Formula & Space group & Case & Theory & Result & experiment \\
\hline
rock-salt aluminum nitride & - & +2% [111] uniaxial strain, lateral dimensions fixed & GW (G0W0 from PBE) & calculated band gap 5.59 eV & unstrained AlN (phase not stated): band gap = 6.2 eV (extrapolated to 0 K, Varshni fit) \\
tantalum lead selenide (TaPbSe2) & P-6m2, no. 187 & - & PBEsol & volume 23.7 Å³ per atom & volume = 23.96 Å³/atom (diffraction) \\